First-principles data

Q: What does r2SCAN meta-GGA give for Pd7Cu in Fm-3m?
A: The lattice constant a is 7.749 Å, the density is 11.54 g/cm³ and the mean distance to the nearest neighbour is 2.740 Å.

When TiTe2 (CdI2 type, P-3m1) is measured, the density is 6.26 g/cm³ (X-ray diffraction).
Q: What does rVV10 give for TiTe2 in P6_3mc?
A: The lattice constant a is 3.813 Å, the lattice constant c is 13.52 Å, the density is 5.912 g/cm³ and the mean distance to the nearest neighbour is 2.800 Å.

In the lab, Ge2N2O (Cmc21) shows a = 9.312, b = 5.755, c = 5.105 Å (diffraction, on the paper's own axes).
Task: estimate the r2SCAN meta-GGA result for Ge2N2O in Cmc21 (+2% uniaxial strain along [010]).
Answer: lattice constant a 9.285 Å, lattice constant b 5.890 Å, lattice constant c 5.115 Å, density 4.494 g/cm³, mean distance to the nearest neighbour 1.783 Å and shortest distance from O to its first shell of neighbours 1.758 Å

Q: What does HSE06 hybrid DFT give for Rb3Al2GaBi3H3 in R3 (under uniaxial strain of +2% in the [1-100] direction)?
A: The lattice constant a is 7.922 Å, the lattice constant c is 19.16 Å, the density is 4.900 g/cm³, the mean distance to the nearest neighbour is 2.215 Å and the mean transverse strain is -0.577 %.